Calculated properties

When TaAl2 [Cmmm] is calculated with DFT-PBEsol, the ρ is 8.221 g cm⁻³, the avg. NN distance r_NN is 2.720 Å, the lattice constant a is 3.903 Å, the cell parameter along the b axis is 12.25 Å, the lattice parameter c is 3.970 Å and the avg. NN distance at the Ta site (12 neighbors) is 2.830 Å.
When Sr2ZnWO6 [Fm-3m] is calculated with DFT-r2SCAN, the ρ is 6.846 g cm⁻³, the avg. NN distance r_NN is 2.112 Å, the lattice constant a is 7.963 Å and the avg. NN distance at the Zn site (6 neighbors) is 2.063 Å. In experiments on it, a = 7.956 Å (diffraction).
We ran PBE+D3(BJ) on InGaO2 [P-6m2] and found that its ρ is 6.051 g cm⁻³, its avg. NN distance r_NN is 2.048 Å, its lattice constant a is 3.307 Å, its lattice parameter c is 12.55 Å and its avg. NN distance at the O site (3 neighbors) is 2.048 Å.
When Hg2CdSTe2 [Imm2] is calculated with DFT-PBEsol, the ρ is 7.106 g cm⁻³, the avg. NN distance r_NN is 2.693 Å, the lattice constant a is 4.474 Å, the cell parameter along the b axis is 4.479 Å, the lattice parameter c is 18.68 Å and the avg. NN distance at the Cd site (4 neighbors) is 2.687 Å.